Simulation summary

Formula  Space group  Case  Theory  Remark  Result  measured
La4InAl3N8  P3121  -  HSE06  without LO-TO splitting  top optical phonon 807 cm-1  -
SrPt3Si  P4mm  -  PBEsol  -  bulk modulus 146 GPa  -
BeKSb  P6<sub>3</sub>/mmc  (0001) facet  r2SCAN  may be polar  surface energy 0.81 J/m2  -
Sn<sub>2</sub>Pb<sub>4</sub>Sb<sub>2</sub>O<sub>13</sub>  C222<sub>1</sub>  -  HSE06  -  calculated least direct gap 2.48 eV  -
LiSrP  P63/mmc  -  r2SCAN+rVV10  -  density 3.16 g/cm³; energy above competing phases -72 meV/atom; cohesive energy 3.53 eV/atom  -
AlPtNb<sub>4</sub>Ta<sub>2</sub>  Pmmm  (201) facet  r2SCAN  -  work function 4.19 eV  -
zinc-blende ScP  -  -  HSEsol  -  volume 25.4 Å³/atom  ScP (Fm-3m): volume = 18.74 Å³/atom (diffraction)
rock-salt InN  -  -  r2SCAN  -  electron-phonon coupling λ with 0.1 electrons per atom in r2SCAN 0.27; logarithmic mean energy of the phonons that couple with 0.1 electrons per atom in r2SCAN 45.9 meV; superconducting temperature by anisotropic theory with 0.1 electrons per atom in r2SCAN 0.0 K; superconducting temperature with 0.1 electrons per atom in r2SCAN 0.0 K  InN (P63mc): superconducting temperature = 3 K
YTe<sub>2</sub>  C2/m  -  r2SCAN  -  volume 35.4 Å³/atom  -
TaSn<sub>2</sub>Pb<sub>4</sub>AsO<sub>13</sub>  P2<sub>1</sub>  -  HSE06  -  calculated least direct gap 2.58 eV  -
Cd<sub>2</sub>SbAs  P2<sub>1</sub>2<sub>1</sub>2<sub>1</sub>  temperature: 600, bands: hse06, carriers: electrons, doping: 19  perturbation theory (r2SCAN)  -  electronic permittivity, as AMSET was given it 20.4  -
B<sub>2</sub>O<sub>3</sub>  Aea2  (010) facet  r2SCAN  -  surface energy 0.54 J/m2  B2O3 (phase not stated): mean surface energy = 0.096 J/m² (solid)
GeSi<sub>3</sub>C<sub>4</sub>  I-42m  -  HSE06  -  energy of formation -0.11 eV/atom  -
CdBaSiS<sub>4</sub>  Ama2  -  r2SCAN+rVV10  -  lowest optical vibration at Γ 40 cm⁻¹; highest vibration at Γ, with the longitudinal shift 574 cm⁻¹; mean frequency of the polar vibrations 131 cm⁻¹  -
Cu2CdSiTe2Se2  Fmm2  -  r2SCAN with independent particles and HSE06's gap, where absorption reaches 1 per μm  -  photon energy at which absorption reaches 1 per μm 1.31 eV  -
Ga<sub>2</sub>La<sub>2</sub>PbBaO<sub>8</sub>  P2<sub>1</sub>  -  r2SCAN  -  net moment 0.00 μB/atom  -
SrAl2Ge2As2  R-3m  -  r2SCAN+rVV10  -  net moment 0.00 μB/atom  -
CaCo3Ti4O12  R3  -  r2SCAN+U  the magnetic order is undecided  largest atomic moment 2.58 μB; magnetisation 0.51 T; lead of parallel spins over the best other order 0.0 meV per magnetic atom  CaCo3Ti4O12 (Im-3): ordered moment = 3.76 μB (for Co, 1.6 K, neutron powder diffraction)
In<sub>7</sub>As<sub>5</sub>S<sub>3</sub>  R3m  -  r2SCAN+rVV10, from the elastic constants  -  longitudinal sound speed of a polycrystal 3.97 km/s; shear sound speed of a polycrystal 2.16 km/s; Debye temperature from the elastic constants 234 K  -
WRe3Ru2B9  P63mc  -  r2SCAN  -  volume 9.6 Å³/atom  -
Cd<sub>2</sub>Mg<sub>2</sub>Te<sub>3</sub>Se  C2  -  derived from AMSET without the carriers' screening of phonons (r2SCAN's bands fitted to HSE06's, with spin-orbit coupling), and from the phonons' Boltzmann equation (r2SCAN+rVV10)  -  peak figure of merit with electrons at 900 K for the lattice scaled from 300 K 0.31  -
Al<sub>2</sub>AgLiNa<sub>4</sub>F<sub>12</sub>  R3  (0001) facet  r2SCAN  may be polar  surface energy 0.81 J/m2  -
CaPrCo$_{4}$P$_{4}$  P4/mmm, #123  -  r2SCAN  -  shear modulus 75 GPa; Young's modulus 183 GPa  -
trirutile Ta<sub>2</sub>FeO<sub>6</sub>  -  -  r2SCAN+U  -  bulk modulus 206 GPa  -
NOPF<sub>6</sub>  Pc  -  the Bethe-Salpeter equation for an X-ray absorption spectrum (on r2SCAN's bands)  -  cross-section at the first peak of the O K edge by the Bethe-Salpeter equation 10.19 Mb  -
Sc<sub>3</sub>Ag<sub>2</sub>AsTe<sub>4</sub>  R-3m  -  r2SCAN+rVV10  -  volume 24.7 Å³/atom  -
Ag<sub>3</sub>Ba<sub>6</sub>KTe<sub>14</sub>  P6<sub>3</sub>/mcm  (20-21) facet  r2SCAN+rVV10  may be polar  surface energy 0.56 J/m2  -
W<sub>7</sub>N  I4/mmm  -  r2SCAN  -  energy of formation 0.08 eV/atom  -
WNb<sub>3</sub>  Fm-3m  -  r2SCAN  -  volume 17.4 Å³/atom  -
V<sub>2</sub>B<sub>3</sub>N<sub>2</sub>F<sub>7</sub>  P312  -  r2SCAN+U+rVV10  -  energy of formation -2.53 eV/atom  -
Co<sub>5</sub>FeW<sub>3</sub>Ti<sub>3</sub>CaNa<sub>2</sub>As<sub>9</sub>  Cm  (010) facet, NSP calculation  r2SCAN  -  work function 4.09 eV  -
perovskite InBiO<sub>3</sub>  Pna2<sub>1</sub>  -  HSE06  -  calculated least direct gap 4.37 eV; density 8.71 g/cm³; energy above competing phases 44 meV/atom  -